Q: What does DFT-PBE give for KNaH2Te2 [Pm] (+2.4% uniaxial strain along [010])?
A: The mean atomic volume is 29 Å3/atom.

Task: estimate the WC result for AgCu2In [F-43m] (at 4 GPa).
Answer: mean atomic volume 15 Å3/atom

Q: What does DFT-r2SCAN give for WMoCo5Ir [Amm2]?
A: The mean atomic volume is 12 Å3/atom.

Task: estimate the DFT-PBE result for PbNdZnTaO6 [F-43m].
Answer: mean atomic volume 13 Å3/atom

Task: estimate the PET-OMat-S (machine-learned potential) result for Li2CuCl3 [P-3m1].
Answer: mean atomic volume 17 Å3/atom

Q: What does DFT (LDA) give for hafnium oxide [P-3m1]?
A: The mean atomic volume is 13 Å3/atom.
When HfO2 (P21/c) is measured, the volume is 11.53 Å³/atom (diffraction).

Task: estimate the BLYP result for YCu [Pm-3m].
Answer: mean atomic volume 21 Å3/atom

Q: What does SevenNet-l3i5 (machine-learned potential) give for HfZrO4 [P21] (+3.6% biaxial strain in the (010) plane)?
A: The mean atomic volume is 12 Å3/atom.

Q: What does DFT-PBE give for yuanjiangite (AuSn)?
A: The mean atomic volume is 24 Å3/atom.
As measured, AuSn (P63/mmc) has a volume of 22.35 Å³/atom (diffraction).

Q: What does SevenNet-l3i5 (machine-learned potential) give for Co4GeSi3 [R3]?
A: The mean atomic volume is 11 Å3/atom.

Task: estimate the MACE-MPA-0 (machine-learned potential) result for LaYAl2O6 [P4/mmm] (+3% biaxial strain in the (001) plane).
Answer: mean atomic volume 11 Å3/atom

Q: What does DFT-PBEsol give for Cd2Mn2O7 [Fd-3m]?
A: The mean atomic volume is 11 Å3/atom.